ScBa2NbO6 (P4/mmm) ((001) biaxial strain, ε = +1.5%) was studied in GGA-PBEsol (remark: doubtful), where its calculated VBM–CBM gap equals 0.51 eV.
In (Im-3m) was studied in PET-OMat-S (machine-learned potential), where its mean atomic volume equals 27.7 Å^3/atom. Measurements on In (I4/mmm) find a volume of 26.02 Å³/atom (diffraction).
LaSi2TaO8 (I-4m2) (under an applied pressure of 2.5 GPa) was studied in SevenNet-0+D3(BJ) (machine-learned potential), where its lowest optical phonon frequency at Γ (imaginary shown as negative) equals 70.79 cm⁻¹.
Within GGA-PBEsol, GaAlB2N4 (P3m1) ((0001) biaxial strain, ε = -3%) is found to have a strain component in the direction normal to (0001) of 0.860 %.
TiSi2O6 (C222) was studied in GGA-PBEsol (remark: without LO-TO splitting), where its maximum zone-center phonon frequency (no LO-TO splitting) equals 1149 cm⁻¹.
Within GGA-PBEsol, NbTi2MoN4 (P4/mmm) is found to have a D(E) averaged from about 0.2 eV below to about 0.2 eV above EF of 0.531 states/eV per atom.
YTe (P63/mmc) was studied in r²SCAN, where its D(E) averaged from about 0.2 eV below to about 0.2 eV above EF equals 0.599 states/eV per atom, its avg. Fermi velocity vF equals 4.589 10⁵ m/s and its energy relative to the P-6m2 phase equals -51.31 meV atom⁻¹.
An atomically thin sheet of TaSnSe4 was studied in revPBE, where its D(E) averaged from about 0.2 eV below to about 0.2 eV above EF equals 0.264 states/eV per atom.
Within DFT-LDA, NbMoRuCo (Pmmm) ((100) biaxial strain, ε = -1%) is found to have a mean atomic volume of 13.7 Å^3/atom.
CdZn2S3 (P3m1) (-2.4% biaxial strain in the (0001) plane) was studied in PET-MAD-S 1.6 (machine-learned potential), where its total energy per atom referenced to zero strain equals 9.820 meV atom⁻¹ and its mean in-plane normal stress in the tension-positive convention equals -3.128 GPa.
Within GGA-PBE, FeCoF4 (Cmmm) is found to have a compression modulus of 102 GPa.
Within GGA-PBE, chromium(III) sulfide (Cr2S3) (R-3) is found to have a calculated VBM–CBM gap of 0.24 eV. As measured, it has a band gap of 0.98 eV (powder, UV-Vis absorption).
CdCuH2F2 (Cmmm) was studied in rev-vdW-DF2, where its mass density equals 5.404 g/cc, its ⟨dNN⟩ equals 1.910 angstrom, its a-axis length equals 5.882 angstrom, its b-axis length equals 7.546 angstrom, its c-axis lattice parameter equals 2.990 angstrom and its mean distance between the copper site and the 2 closest atoms equals 1.769 angstrom.
FeCo2NiB2 (Cm) was studied in RPBE, where its net spin moment equals 0.65 μ_B/atom.
hexagonal tungsten trioxide (P6/mmm) (uniaxial [0001] strain of +0.8%) was studied in GGA-PBEsol, where its a-axis length equals 7.404 angstrom, its c-axis lattice parameter equals 3.839 angstrom, its mass density equals 6.338 g/cc, its ⟨dNN⟩ equals 1.909 angstrom, its shortest W nearest-neighbour distance equals 1.906 angstrom and its d_max from W to its first coordination shell equals 1.919 angstrom. When unstrained WO3 (P21/c) is measured, the density is 7.16 g/cm³. When unstrained WO3 (P6/mmm) is measured, a = 7.298, c = 3.899 Å (powder, diffraction).
Within GGA-PBEsol, cubic cesium hexafluoroaluminate (Fm-3m) is found to have a mean atomic volume of 19.6 Å^3/atom. Measurements on it find a volume of 20.26 Å³/atom (diffraction).